Calculations on monoclinic Sc2Br3 in No. 12 with vdW-DF3-opt2 yield a mean atomic volume of 27 Å3/atom. Calculations on GeAsTe3 in P21/m with r2SCAN+rVV10 yield a magnetization M of 0.0 μ_B/atom. Calculations on Y2B3C2 in Cmmm with r²SCAN yield a mean atomic volume of 12 Å3/atom. As measured, it has a volume of 12.16 Å³/atom (diffraction). Calculations on orthorhombic SrSiO3 in No. 19 with r²SCAN yield a magnetization M of 0.0 μ_B/atom. Calculations on the (011) facet of orthorhombic Hf2K2O5 in No. 52 with r²SCAN yield an E_surf of 0.8 J/m2. Calculations on tetragonal Ca9Sr23O32 in No. 123 with r2SCAN0 yield a theoretical density of 4.65 g cm⁻³. With r²SCAN, we obtain for tetragonal VNb4Ge3 in No. 140 a maximum on-site magnetic moment of 0.95 Bohr magnetons, a magnetisation μ_0M of 0.00 T, a spin polarization ratio at the Fermi energy (absolute value) of 0.00 % and an energetic preference for ferromagnetism over the lowest-lying alternative ordering of -17 meV per magnetic atom. With r²SCAN, we obtain for rhombohedral Ir3MnCa2 in No. 166 a maximum on-site magnetic moment of 3.61 Bohr magnetons, a magnetisation μ_0M of 0.00 T, a spin polarization ratio at the Fermi energy (absolute value) of 0.00 % and an energetic preference for ferromagnetism over the lowest-lying alternative ordering of -38 meV per magnetic atom. With r²SCAN, we obtain for TmMn6Ga2Sn4 in P6/mmm a B_0 of 68 GPa. Calculations on the (010) surface of Cs2Ag2ZrTe4 in C222 with r2SCAN+rVV10 yield a χ (semilocal DFT) of 0.97 eV and an ionisation energy I at the semilocal level of 2.44 eV. Calculations on Y3GaC in Pm-3m with r²SCAN yield a B_0 of 84 GPa. Calculations on tetragonal Nb5Si3 in No. 140 with r²SCAN yield a formation enthalpy of -0.7 eV atom⁻¹. In experiments on it, the formation enthalpy is -486 kJ/mol, or -0.629 eV/atom (298 K). Calculations on rhombohedral HfCaN2 in No. 166 with r²SCAN yield a magnetization M of 0.0 μ_B/atom. Calculations on triclinic HfNa2Si2O7 in No. 2 with r2SCAN+rVV10 yield a theoretical VBM–CBM gap of 5.4 eV. Calculations on triclinic In3ZnAsSe4 in No. 1 with r2SCAN+rVV10 yield a theoretical VBM–CBM gap of 1.2 eV. Calculations on rhombohedral Al2Ba2Li15 in No. 166 with r2SCAN+rVV10 yield a shear modulus μ of 10 GPa and an elastic modulus (E) of 25 GPa. With r²SCAN, we obtain for tetragonal Ga2Mg2BaN4 in No. 83 a magnetization M of 0.0 μ_B/atom. Calculations on tetragonal Zr4LaN4 in No. 87 with r²SCAN yield a B_0 of 177 GPa. Calculations on triclinic C6H4O4N2 in No. 2 with HSE06 yield a theoretical smallest direct band-gap energy E_g,dir of 3.67 eV. Calculations on TeSe2 in R-3m with r2SCAN+rVV10 yield a mean atomic volume of 28 Å3/atom. Calculations on the (331) facet of Heusler MnFe2Si with r²SCAN yield an E_surf of 2.5 J/m2. With r²SCAN, we obtain for the (10-10) surface of LaMgCu2 in P63/mmc an E_surf of 1.1 J/m2. Calculations on the (11-20) surface of CdS in P63mc with r2SCAN+rVV10 yield a χ (semilocal DFT) of 4.80 eV and an ionisation energy I at the semilocal level of 6.33 eV. Measurements on CdS (phase not stated) find an ionisation energy of 7.26 eV (photothreshold). Measurements on CdS (wurtzite, P63mc) find an electron affinity of 4.73 eV. With HSE06, we obtain for tetragonal SnTh2N2 in No. 139 a theoretical VBM–CBM gap of 0.0 eV. Calculations on neutral V_Pd in orthorhombic PdSeS in No. 19 with r2SCAN+rVV10 yield a net magnetic moment of the vacancy supercell relative to the pristine supercell of 0.42 Bohr magnetons. Calculations on the (010) surface of Hf15TaC8N8 in P1 with r²SCAN yield an E_surf of 2.4 J/m2. Calculations on tetragonal Au4Pd2Pm in No. 139 with r²SCAN yield a formation enthalpy of -0.5 eV atom⁻¹. With r2SCAN+rVV10, we obtain for orthorhombic Sn5Au6Ce3 in No. 59 a mean atomic volume of 23 Å3/atom. With r²SCAN, we obtain for orthorhombic SrLiSb in No. 62 (remark: no self-trapped carrier was found) a self-trapping energy for holes of 0.00 eV. Calculations on monoclinic Ti2Hf2N3 in No. 12 with GGA-PBEsol yield a formation enthalpy of -1.7 eV atom⁻¹. Calculations on cubic CuPd6Te in No. 225 with r²SCAN yield a magnetization M of 0.0 μ_B/atom. With r²SCAN, we obtain for monoclinic Zr4Y3N8 in No. 12 a theoretical density of 5.98 g cm⁻³, an energy relative to the most stable decomposition products of 133 meV/atom, a cohesion energy of 6.69 eV atom⁻¹ and a DOS at the Fermi level of 0.11 per eV per atom.